Simulation summary

LDA run on SnGe2SiO8 (Cmmm, orthorhombic), -1% [100] uniaxial strain finished: V/N = 9.5 Å^3/atom
r²SCAN run on SnCd3Zn4O8 (Cm, monoclinic) (remark: doubtful: it includes the strain energy of another functional's geometry) finished: ΔE_f = -1.37 eV per atom
MACE-MPA-0 (machine-learned potential) run on InGaO3 (R3c, rhombohedral), -1.5% isotropic strain within the (0001) plane finished: strain-induced change in total energy = 5.928 meV per atom, direction-averaged in-plane stress σ_ip (positive for tension) = -5.627 GPa
PW91 run on LuSbO4 (P21212, orthorhombic) (remark: doubtful: it relaxed to a cell whose proportions differ from the given one's by over 8%) finished: theoretical lowest direct band-gap energy E_dir = 1.081 eV
PBE run on TaVO5 (I4mm, tetragonal), at 8 gigapascals finished: (V − V_0)/V_0 = -5.396 %
PBEsol run on InAlPSb (Pmm2, orthorhombic), cell parameters taken from InGaPSb finished: K_0 = 61 GPa
EAM (force field) run on W3Mo3Co7 (R3m) (remark: without LO-TO splitting) finished: ω_max(Γ) = 390 1/cm
PBE+D3(BJ) run on ZnSiN2 (P-6m2, hexagonal) finished: softest optical mode frequency at q = 0 (negative if unstable) = -223.5 1/cm
LDA run on Sb2STe2 (R3m, rhombohedral), -0.5% isotropic strain within the (0001) plane finished: strain-induced change in total energy = 0.375 meV per atom, direction-averaged in-plane stress σ_ip (positive for tension) = -0.436 GPa
SevenNet-0+D3(BJ) (machine-learned potential) run on Hf3S4Se2 (P-3m1, trigonal), +2% isotropic strain within the (0001) plane finished: strain-induced change in total energy = 7.803 meV per atom, direction-averaged in-plane stress σ_ip (positive for tension) = 2.763 GPa
LDA run on trigonal Te (P3121, trigonal), -3% [1-100] uniaxial strain finished: theoretical electronic band gap = 0.00 eV; vs measured: unstrained Te (P3121): band gap = 0.33 eV
r²SCAN run on TiMoGe (R3m) finished: N(E) within ~0.2 eV of E_F = 0.851 states/eV per atom, Fermi velocity averaged over the Fermi surface = 3.495 10⁵ m/s
TPSS run on CaZn3O4 (I-42m, tetragonal) finished: electron band mass = 0.26 m₀
PET-OMat-S (machine-learned potential) run on Ga3NPAs (P3m1, trigonal) (remark: without LO-TO splitting) finished: ω_max(Γ) = 535 1/cm
MACE-MPA-0 (machine-learned potential) run on YSc3In2N6 (Cm, monoclinic) finished: V/N = 12.5 Å^3/atom
PBE run on Na6CS (R-3m, rhombohedral) finished: N(E) within ~0.2 eV of E_F = 0.148 states/eV per atom
PBEsol run on PtPdGeSi (Pmn21, orthorhombic), ε = +2% along [001], all other strain components zero finished: N(E) within ~0.2 eV of E_F = 0.275 states/eV per atom, strain-induced change in total energy = 4.469 meV per atom, σ_uniaxial (tensile > 0) = 4.549 GPa
PET-OMat-S (machine-learned potential) run on V2Se5 (P2/m, monoclinic), at 3 gigapascals finished: V/N = 24.1 Å^3/atom
LDA run on Pt3Ni3Al2 (Pmmm, orthorhombic) finished: net spin moment = 0.13 μB per atom
PBE run on ZnLa2P2Te (P-6m2, hexagonal), (0001)-plane biaxial strain: +1.5%, cell clamped out of plane finished: strain-induced change in total energy = 4.300 meV per atom, direction-averaged in-plane stress σ_ip (positive for tension) = 1.397 GPa
MACE-MPA-0 (machine-learned potential) run on Ba2LaCu2InO7 (Pmm2, orthorhombic) finished: softest optical mode frequency at q = 0 (negative if unstable) = 56.08 1/cm
HSE06@PBE run on MgIn2GeO6 (R3, rhombohedral), cell parameters taken from CdIn2GeO6 finished: theoretical lowest direct band-gap energy E_dir = 3.084 eV
optB86b-vdW run on Cr2CoGa (Fm-3m) finished: V/N = 12.4 Å^3/atom
PBEsol run on Y3AlN4 (Cmmm), Immm order with 42% unlike pairs finished: ρ_calc = 5.577 g/cc, mean nearest-neighbour distance = 2.302 Å, unit-cell parameter a = 6.597 Å, unit-cell parameter b = 9.529 Å, unit-cell parameter c = 3.313 Å